DFT results

Formula & Symmetry & Case & Method & Remark & Result & observed \\
\hline
CaP4 & P21/c & - & HSE06 & - & volume 23.1 Å³/atom & - \\
CuCdZn5Se7 & R3m & - & PET-OMat-S (machine-learned potential) & - & energy of formation -0.59 eV/atom & - \\
InNb$_{2}$B$_{2}$ & Cmmm, no. 65 & - & PBEsol & - & density of states within about 0.2 eV of the Fermi level 0.655 states/eV per atom; shear modulus (Hill average) 81.29 GPa; Young's modulus (Hill average) 208.7 GPa; Drude plasma energy (mean over directions) 5.390 eV; resistivity times mean free path, ρλ (mean over directions) 8.582 10⁻¹⁶ Ω m²; Poisson's ratio (Hill average) 0.284 & - \\
AgTi$_{6}$Ge & P$\bar{6}$m2, no. 187 & - & r²SCAN & doubtful & resistivity from phonons at 300 K (in the basal plane) 86.60 μΩ cm; resistivity from phonons at 300 K (along c) 161.7 μΩ cm; electron-phonon coupling constant λ 0.324; electrons' mean free path at 300 K 2.396 nm & - \\
Sn$_{2}$CuAu$_{2}$Ni & Immm, no. 71 & +0.75% [001] uniaxial strain & AM05 & - & density of states within about 0.2 eV of the Fermi level 0.436 states/eV per atom & - \\
GaIn$_{4}$Sb$_{5}$ & Imm2, no. 44 & - & mBEEF & doubtful: it includes the strain energy of another functional's geometry & energy of formation -0.19 eV/atom & - \\
SnZr$_{2}$ & Cmmm, no. 65 & - & SevenNet-0 (machine-learned potential) & - & energy of formation -0.45 eV/atom & - \\
Pb$_{3}$La$_{4}$SiO$_{4}$ & I4mm, no. 107 & - & r²SCAN & - & volume 23.4 Å³/atom & - \\
TaNaLi$_{2}$S$_{4}$ & P$\bar{4}$2m, no. 111 & - & PBEsol0 & - & theoretical smallest direct gap 4.959 eV & - \\
SrGa4O7 & C2/c & - & SCAN0 & - & theoretical band gap 5.36 eV & - \\
Zn$_{2}$CdS$_{3}$ & Cc, no. 9 & - & LDA & - & volume 20.5 Å³/atom & - \\
RbSrCO3F & P-6m2 & -1% biaxial strain in the (10-10) plane & LDA & - & volume 15.3 Å³/atom & unstrained RbSrCO3F (P-6m2): volume 16.65 Å³/atom (293 K, diffraction) \\
CaCdGe & P4/nmm & on the lattice of CaMgGe & HSEsol & - & lowest optical phonon at the zone centre (negative if imaginary) 82.16 cm⁻¹ & - \\
Cd$_{4}$SSe$_{3}$ & Pmn2$_{1}$, no. 31 & pressure: 3 GPa & Stillinger-Weber (force field) & - & volume 25.6 Å³/atom & - \\
Ca2Au2SeTeF2 & P4mm & - & SevenNet-0 (machine-learned potential) & - & energy of formation -1.81 eV/atom & - \\
AlGa$_{2}$P$_{3}$ & P3m1, no. 156 & at the lattice parameters of Ga$_{2}$AlAs$_{3}$ & r²SCAN & without LO-TO splitting & top optical phonon 415 cm-1 & - \\
anticotunnite lithium oxide & - & (001) in-plane biaxial strain of +2.4% & r²SCAN & - & volume 7.8 Å³/atom & unstrained Li2O (Fm-3m): volume 8.19 Å³/atom (diffraction) \\
KInC2O6 & R-3 & - & PBEsol & - & elastic constant C33 51.44 GPa; elastic constant C44 18.37 GPa; Poisson's ratio (Hill average) 0.300; longitudinal speed of sound in a polycrystal 4.936 km/s; transverse speed of sound in a polycrystal 2.640 km/s; elastic Debye temperature 371.6 K & - \\
AlB$_{2}$N$_{3}$ & Imm2, no. 44 & - & PBEsol on HSE06 bands+SOC & - & electron mobility at 300 K (mean over directions) 714.1 cm²/(V s); hole mobility at 300 K (mean over directions) 170.0 cm²/(V s) & - \\
MgCd2WO6 & R3 & at 2.5 GPa & PBEsol & without LO-TO splitting & top optical phonon 812 cm-1 & - \\
SnPbSSe & R3m, no. 160 & under uniaxial strain of +1.6% in the [1$\bar{1}$00] direction, other dimensions fixed & r²SCAN & - & lowest optical phonon at the zone centre (negative if imaginary) 22.53 cm⁻¹ & - \\
AlGaB$_{2}$P$_{4}$ & Pm, no. 6 & (100) in-plane biaxial strain of -0.8% & HSE06 & - & lattice constant a 6.101 Å; lattice constant b 3.493 Å; lattice constant c 6.203 Å; density 3.211 g/cm³; mean distance to the nearest neighbour 2.066 Å; shortest distance from P to its first shell of neighbours 1.956 Å & - \\
Ga$_{2}$InScN$_{4}$ & R$\bar{3}$m, no. 166 & - & HSE06 & - & theoretical band gap 2.60 eV & - \\
AgZnHgI5 & P1 & - & PBEsol & - & energy of formation -0.53 eV/atom & - \\